Computed values

Q: What does PBE give for rhombohedral B<sub>2</sub>NP(11-20) [R3m] (10.2 Å film)?
A: The work function is 4.76 eV.

In experiments on Na (Im-3m), the work function is 2.75 eV.
Task: estimate the PBE result for cubic elemental sodium(001) [Pm-3n] (14.1 Å film).
Answer: work function 2.59 eV

Q: What does PBE give for monoclinic Sn<sub>4</sub>Ge<sub>3</sub>(001) [C2/m] (18.5 Å film)?
A: The work function is 4.15 eV.

Task: estimate the PBEsol result for trigonal MgNi<sub>2</sub>O<sub>3</sub>(10-10) [P-3m1] (10.3 Å film).
Answer: work function 4.87 eV

Q: What does PW91 give for orthorhombic Ti<sub>3</sub>Sn(001) [Cmcm] (9.5 Å film)?
A: The work function is 3.93 eV.

Q: What does optB88-vdW give for a 2D slab of monoclinic VSnSe<sub>4</sub> [P2/m] (2 layers)?
A: The work function is 5.66 eV.

Q: What does PBE give for cubic Mo<sub>3</sub>Ni(111) [Pm-3m] (4.4 Å film)?
A: The work function is 4.52 eV.

Task: estimate the r2SCAN result for a (11-20) film of PtNiAl3 (about 8 Å thick).
Answer: work function 4.77 eV

Task: estimate the revPBE result for a (110)-oriented slab of PtCdPb (about 9 Å thick, with Li for the outermost Cd).
Answer: work function 3.91 eV

Task: estimate the PBE result for triclinic Cu<sub>2</sub>Al<sub>5</sub>(010) [P-1] (5.7 Å film).
Answer: work function 4.17 eV

Q: What does WC give for L10 PdPt(101) (11.4 Å film)?
A: The work function is 5.54 eV.

Q: What does r2SCAN give for cubic palladium monosilicide(001) [P2<sub>1</sub>3] (7.2 Å film)?
A: The work function is 4.63 eV.

Q: What does r2SCAN give for tetragonal NbSiAs(100) [P4/nmm] (7.0 Å film)?
A: The work function is 4.48 eV.

Task: estimate the PBEsol result for orthorhombic FeCoB(110) [Fmmm] (5.3 Å film).
Answer: work function 4.55 eV

Q: What does PW91 give for monoclinic Cu<sub>4</sub>Al<sub>3</sub>(100) [C2/m] (4.2 Å film)?
A: The work function is 4.26 eV.

Q: What does PBE give for monoclinic Ag<sub>2</sub>Ni<sub>3</sub>Sn<sub>2</sub>(001) [C2/m] (14.9 Å film)?
A: The work function is 4.00 eV.

In experiments on the (0001) surface of Ru (P63/mmc), the work function is 5.52 eV (single crystal, (0001) face, photoemission).
Q: What does LDA give for hcp elemental ruthenium(0001) (8.6 Å film)?
A: The work function is 5.13 eV.

Q: What does PBEsol give for tetragonal CaZrAl<sub>2</sub>Pb<sub>2</sub>(100) [I4mm] (8.5 Å film)?
A: The work function is 3.17 eV.

Q: What does r²SCAN+rVV10 give for rhombohedral PtCoO<sub>2</sub>(11-20) [R-3m] (7.1 Å film)?
A: The work function is 4.68 eV.

Task: estimate the r2SCAN result for h-TiAl<sub>2</sub>(100) (7.9 Å film).
Answer: work function 4.24 eV

Q: What does PBEsol give for tetragonal Ti<sub>3</sub>Nb<sub>2</sub>N<sub>5</sub>(110) [I4/mmm] (4.3 Å film)?
A: The work function is 3.08 eV.

Task: estimate the PBEsol result for Cu3Au-type MnPt<sub>3</sub>(111) (15.6 Å film).
Answer: work function 5.33 eV

Task: estimate the r2SCAN result for hexagonal HfMnGe(10-10) [P-62m] (5.7 Å film) (remark: doubtful).
Answer: work function 3.72 eV

Experiment gives HfN (Fm-3m) a work function of 3.7 eV.
Q: What does PBE give for rock-salt hafnium(III) nitride(001) [Fm-3m] (4.5 Å film)?
A: The work function is 2.82 eV.

Q: What does PBE give for trigonal MnPtTe<sub>2</sub>(10-10) [P-3m1] (14.8 Å film)?
A: The work function is 4.65 eV.

Task: estimate the rev-vdW-DF2 result for a 2D slab of tetragonal CuSnO<sub>2</sub> [P4mm] (2 layers) (remark: doubtful).
Answer: work function 5.08 eV

Q: What does PBEsol give for orthorhombic CoAuSi<sub>2</sub>(100) [Pmn2<sub>1</sub>] (7.0 Å film)?
A: The work function is 4.82 eV.

Q: What does PBEsol give for hexagonal ordered Ta<sub>0.5</sub>Nb<sub>0.5</sub>C(11-20) [P-6m2] (5.6 Å film)?
A: The work function is 4.14 eV.

Measurements on Fe (bcc, Im-3m) find a work function of 4.68 eV (single crystal, (001) face).
Task: estimate the r2SCAN result for cubic elemental iron(001) [Fm-3m] (15.3 Å film) (remark: doubtful).
Answer: work function 4.99 eV

Q: What does RPBE give for the (110) surface of HfTiN2 [P4/mmm] (8.8 Å film)?
A: The work function is 2.15 eV.

Q: What does PBE give for beta-molybdenum digermanide(110) [I4/mmm] (9.4 Å film)?
A: The work function is 4.26 eV.

Task: estimate the LDA result for a sheet of VS2 [P-3m1] (2 layers).
Answer: work function 5.76 eV